Computed values

[GW (G₀W₀@PBEsol)] scheelite lanthanum orthoniobate: theoretical lowest direct band-gap energy E_dir = 6.085 eV [measured: LaNbO4 (monoclinic fergusonite, C2/c): band gap 4.35 eV (powder, UV-vis diffuse reflectance)]
[DFT (r2SCAN)] SrNiRuSi2 in F222, orthorhombic: atomic volume = 17.5 A^3/atom
[DFT (r2SCAN)] GaAl3N3Sb in Amm2, orthorhombic: heat of formation = -0.55 eV/atom
[hybrid DFT (HSE06)] Ti2Sn in P6_3/mmc, hexagonal, +1.5% biaxial strain in the (0001) plane (remark: without LO-TO splitting): highest optical phonon frequency at Γ = 299 cm-1
[hybrid DFT (HSE06)] HfTaIn4 in P4/mmm, tetragonal, +1% biaxial strain in the (001) plane: theoretical band gap = 0.00 eV
[PBEsol0] GeSe2O6 in P21/c, -1% biaxial strain in the (100) plane: theoretical band gap = 6.55 eV [measured: unstrained GeSe2O6 (P21/c): band gap 5.27 eV (powder, optical diffuse reflectance)]
[DFT (r2SCAN)] InNbCu4 in F-43m, cubic: atomic volume = 14.1 A^3/atom
[DFT-PBEsol] LuScB2O6 in R-3, rhombohedral, +1% uniaxial strain along [0001]: elastic strain energy = 0.431 meV/atom, uniaxial stress (+ tensile, − compressive) = 1.312 GPa
[r²SCAN+rVV10] BaCa2LaAu in P4/mmm, tetragonal: DOS near EF (about ±0.2 eV) = 0.999 states/eV per atom
[DFT (r2SCAN)] Cs2GeCl5I in I4mm, tetragonal: low-frequency dielectric constant = 6.4
[HISS] Pb3HfTi2O9 in P4mm, tetragonal: theoretical lowest direct band-gap energy E_dir = 4.254 eV, direction-averaged hole mass mh (harmonic mean) = 0.515 mₑ
[hybrid DFT (HSE06)] TaNiB4 in Cmmm, orthorhombic: theoretical band gap = 0.00 eV